At the r2SCAN shifted to the HSE06 gap level, K$_{3}$PdRh$_{3}$O$_{8}$ (space group R$\bar{3}$m) shows a RI at 589 nm (polarization ⊥ c) of 3.44 and a refractive index along the c axis at 589 nm of 2.22.
According to r2SCAN + SOC, Li$_{2}$Ta$_{2}$O$_{3}$F$_{6}$ (space group P3$_{1}$21) has a r²SCAN bandgap including SOC of 4.28 eV.
At the HSE06 hybrid DFT level, CuHg2BS4 (space group I-4) shows a computed min. direct gap of 1.25 eV, a computed band gap with SOC of 1.26 eV and a computed minimum direct band gap with spin-orbit coupling of 1.26 eV.
According to r2SCAN meta-GGA, Y$_{2}$Fe$_{2}$Al (space group Immm) has a plasma energy of 2.37 eV, a root-mean-square Fermi velocity of 2.44 ×10⁵ m/s, a ρλ of 23.7 ×10⁻¹⁶ Ω m², a minimum plasma frequency of 1.90 eV, a highest plasma frequency ω$_{p}$ in any direction of 2.96 eV and a ρλ product along the best axis of 16.8 ×10⁻¹⁶ Ω m².
According to r2SCAN+rVV10, Pb2Zr3S8 (space group C2/m) has a stiffness coefficient c$_{44}$ of 26.9 GPa, a stiffness coefficient c$_{55}$ of 25.5 GPa, a stiffness coefficient c$_{66}$ of 6.3 GPa, a stiffness coefficient c$_{15}$ of 1.7 GPa, a stiffness coefficient c$_{25}$ of 2.7 GPa and a stiffness coefficient c$_{35}$ of -3.1 GPa.
According to r2SCAN+U, FeGeMoO$_{6}$ (space group P4$_{2}$nm) has a Ge–O nearest-neighbor distance of 1.88 Å, a Mo–O nearest-neighbor distance of 1.93 Å and a Fe–O nearest-neighbor distance of 1.99 Å.
At the r2SCAN meta-GGA level, PtCu3Au4 (space group C2/m) shows a real part of the dielectric constant at a wavelength of 633 nm of -10 and an absorptive part ε$_{2}$ of the complex permittivity for 633 nm light of 15.
According to r2SCAN meta-GGA, LaBeGe$_{2}$ (space group Cmcm) has an average QTAIM atomic volume of La of 22.1 Å³, an average QTAIM atomic volume of Be of 3.9 Å³ and an average QTAIM atomic volume of Ge of 25.8 Å³.
According to r2SCAN meta-GGA, LaCuO$_{2}$ (space group P6$_{3}$/mmc) has a stiffness coefficient c$_{11}$ of 162 GPa, a stiffness coefficient c$_{12}$ of 70.0 GPa, a stiffness coefficient c$_{13}$ of 78.2 GPa, a stiffness coefficient c$_{33}$ of 206 GPa and a stiffness coefficient c$_{44}$ of 10.5 GPa.
At the r2SCAN meta-GGA level, Pd$_{3}$ZnSb (space group P2$_{1}$/m) shows a Sb NQCC (absolute value) of 136 MHz and a position of the highest-frequency peak in the antimony NQR spectrum of 37.9 MHz.
At the r2SCAN meta-GGA level, In$_{2}$S$_{3}$ (space group R$\bar{3}$c) shows a pressure derivative of the band gap of 93.0 meV/GPa, a computed bandgap volume deformation potential α$_{V}$ of -7.69 eV, a computed derivative of the smallest direct gap with respect to ln V of -8.24 eV and a K of 82.7 GPa. Measurements on In2S3 (I41/amd) find a bulk modulus of 63 GPa (powder, high-pressure X-ray diffraction). Measurements on In2S3 (spinel, Fd-3m) find a pressure slope of the gap of 76 meV/GPa (298 K, indirect gap, optical absorption).
According to r2SCAN meta-GGA, YNi$_{3}$Zn$_{2}$ (space group Cmmm) has a stiffness coefficient c$_{44}$ of 69.4 GPa, a stiffness coefficient c$_{55}$ of 52.7 GPa and a stiffness coefficient c$_{66}$ of 62.6 GPa.
At the r2SCAN+rVV10 level, AuPSe4 (space group P-1) shows an electron m* at 13° relative to [1$\bar{1}$$\bar{1}$] of 0.61 m0, an electron m* at 18° relative to [1$\bar{1}$1] of 1.0 m0 and an electron m* at 6° relative to [110] of 1.5 m0.
At the r2SCAN+rVV10 level, NbNi$_{2}$TeSe (space group Pnma) shows a number of 3d electrons per nickel atom in filled states of 8.8, an occupied Ni 3d band center relative to the Fermi level of -2.29 eV, a number of 4d electrons per niobium atom in filled states of 4.3, an occupied Nb 4d band center relative to the Fermi level of -3.01 eV, a number of 5s electrons per tellurium atom in filled states of 1.8 and an occupied Te 5s band center relative to the Fermi level of -11.91 eV.
At the r2SCAN+rVV10 level, SrSnBr4 (space group C2/m) shows a m$_{e}$* along b of 0.29 m0, an electron mass 14° off the ab-plane normal of 0.91 m0 and an effective mass of electrons at an angle of 14° to the crystallographic a axis of 3.3 m0.
According to r2SCAN+rVV10, K3IBrCl (space group P21/m) has a number of 3p electrons per potassium atom in filled states of 6.0, an occupied K 3p band center relative to the valence band maximum of -11.99 eV, a number of 5p electrons per iodine atom in filled states of 5.7, an occupied I 5p band center relative to the valence band maximum of -0.54 eV, a number of 4p electrons per bromine atom in filled states of 5.8 and an occupied Br 4p band center relative to the valence band maximum of -1.05 eV.
According to r2SCAN+rVV10, AgBiSe$_{3}$ (space group Cmcm) has an average QTAIM atomic volume of Ag of 19.1 Å³, an average QTAIM atomic volume of Bi of 25.4 Å³ and an average QTAIM atomic volume of Se of 27.4 Å³.
According to r2SCAN+U, AgPuRuO$_{6}$ (space group C2/c) has a V/N of 13.3 Å^3/atom.
At the r2SCAN meta-GGA level, Rb$_{2}$Ag(CO$_{3}$)$_{2}$ (space group C2/m) shows a net spin moment of 0.00 μ_B/atom.
At the r2SCAN meta-GGA level, SrPtCu (space group Imma) shows a first-neighbor distance r(Cu–Cu) of 2.65 Å, a Pt–Cu nearest-neighbor distance of 2.72 Å and a Sr–Cu nearest-neighbor distance of 3.15 Å.
According to r2SCAN meta-GGA, Co$_{5}$PtAl$_{6}$ (space group Cmmm) has a total spin magnetic moment with spin-orbit coupling of 0.15 μB per formula unit.
At the r2SCAN meta-GGA level, BaGaNpO$_{6}$ (space group P312) shows a band gap E$_{g}$ neglecting spin-orbit coupling (r2SCAN) of 1.28 eV.
At the r2SCAN meta-GGA level, BaMg$_{2}$(PO$_{4}$)$_{2}$ (space group P$\bar{3}$) shows a formation energy per atom of -2.94 eV per atom.
At the r2SCAN meta-GGA level, ordered FeGa$_{0.5}$Al$_{0.5}$ (space group I4/mmm) shows a maximum spin moment within an atomic sphere of 2.47 μ_B.